Simulation summary

With PBE+D4, we obtain for rhombohedral Sb (space group R-3m) a density of states within about 0.4 eV of the Fermi level of 0.215 states/eV per atom. Calculations on the point defect Pa_i× in Pa3Sb4 (space group I-43d) (28-atom cell, Sb-rich) with MACE-MPA-0 (machine-learned potential) yield a formation energy of 4.70 eV. Calculations on the point defect N_O (next to 3 In and 1 Zn) in CdZnIn4O8 (space group I-4m2) (1 in 16) with PBE0 (remark: doubtful: the run may have ended in a false, metastable or unconverged electronic or spin state) yield a calculated widest gap near the Fermi level of 0.422 eV, a calculated gap between filled and empty levels of 0.000 eV, a net spin moment of the cell of 1 μB and a largest spin moment on one atom of 0.554 μB. Calculations on the (110) VPtSi surface (space group F-43m) (10.2 Å film) with DFT (PBEsol) (remark: doubtful) yield a density of states within about 0.2 eV of the Fermi level of 0.784 states/eV per atom, a spin polarisation near the Fermi level of 6.34 % and a largest spin moment on one atom of 1.559 μB. With PBE+D3(BJ), we obtain for an atomically thin sheet of SnPtS4 (space group P2/m) (2 layers) a mean distance to the nearest neighbour of 2.427 Å, a height between the outermost atoms of 8.172 Å and a mean spacing of the layers of 5.353 Å. With DFT (PBE), we obtain for the (110) Ta2O5 surface (space group Cmmm) (7.4 Å film) an ionization potential of 6.68 eV. Calculations on Ru2Ir2CuAl3 (space group I-4m2) with DFT (PBEsol) yield a lattice constant a of 4.198 Å and a lattice constant c of 11.89 Å. With DFT-LDA, we obtain for the (110) surface of TiCoCuAl (space group Pmm2) (4.4 Å film) (remark: doubtful: it includes the strain energy of another functional's geometry) a surface energy of 1.85 J/m². Calculations on an atomically thin sheet of Sb4S3Te3 (space group C2/m) (2 layers) with PBE+D3(BJ) yield an ionization potential of 4.97 eV. With rSCAN, we obtain for a sheet of PtS2 (space group P-3m1) (3 layers) a calculated band gap of 0.65 eV. When PtS2 (1T layered, P-3m1) is measured, the band gap is 1.03 eV (few layers, film, 3.8 nm, 77 K, STS). Calculations on the (11-20) ScNbC2 surface (space group R-3m) (4.8 Å film) with r2SCAN meta-GGA yield a work function of 3.81 eV. With LAK, we obtain for YGaAl2N4 (space group P3m1) a calculated widest gap near the Fermi level of 2.843 eV and a calculated gap between filled and empty levels of 2.843 eV. With DFT (PBE), we obtain for MoP (space group P-6m2) (remark: doubtful: it includes the strain energy of another functional's geometry) a formation energy of -0.68 eV per atom. Calculations on Ni (space group Fm-3m) with DFT (PBE) yield a density of states within about 0.4 eV of the Fermi level of 1.517 states/eV per atom, a spin polarisation near the Fermi level of -71.84 % and a largest spin moment on one atom of 0.707 μB. Experimentally, it has an ordered moment of 0.6 μB (for Ni, reduced to saturation at 0 K). Calculations on the (010) Zr3TiN2 surface (space group Amm2) (15.4 Å film) with DFT-LDA yield a density of states within about 0.2 eV of the Fermi level of 0.778 states/eV per atom. Calculations on the (100) YRu2Si2 surface (space group I4/mmm) (8.3 Å film) with r2SCAN meta-GGA yield a mean distance to the nearest neighbour of 2.496 Å, a distance between the film's outermost nuclei of 6.256 Å and a shortest distance between two atoms of 2.336 Å. Calculations on the point defect v_N× (next to 1 In, 3 Sc and 2 Y) in YSc2InN4 (space group I-4m2) (32-atom cell) with DFT (PBE) yield a mean outward shift of the defect site's first shell of neighbours of 0.041 Å and a largest shift of a host atom of 0.187 Å. With DFT (PBEsol), we obtain for the (110) surface of EuZn3 (space group Fm-3m) (4.7 Å film) (remark: doubtful) a density of states within about 0.2 eV of the Fermi level of 0.958 states/eV per atom and a spin polarisation near the Fermi level of 37.02 %. With DFT (PBEsol), we obtain for the (010) ZrP2 surface (space group Pnma) (7.0 Å film) a mean distance to the nearest neighbour of 2.437 Å, a distance between the film's outermost nuclei of 5.498 Å and a shortest distance between two atoms of 2.275 Å. With DFT (PBEsol), we obtain for the point defect Si_N in GaAl3N4 (space group P-43m) (1 in 16) a lattice constant a of 4.483 Å, a mean distance from the doped site to its 4 nearest neighbours of 2.263 Å and a change in volume per atom of 5.278 %. Calculations on Sb substituting for Zr in WZrSeTe3 (space group P3m1) (1 in 4) with rev-vdW-DF2 yield a substitution energy of 3.42 eV. With PET-MAD-S 1.6 (machine-learned potential), we obtain for MnP (space group Pnma) a volume of 11.1 Å³ per atom. Measurements on it find a volume of 12.34 Å³/atom (diffraction). Calculations on the (110) vacancy-ordered double perovskite Cs2PbCl6 surface (11.5 Å film) with DFT (PBE) yield a surface energy of 0.07 J/m². Calculations on GaAl3Sb4 (space group Pm) with DFT-LDA yield a bulk modulus of 56 GPa.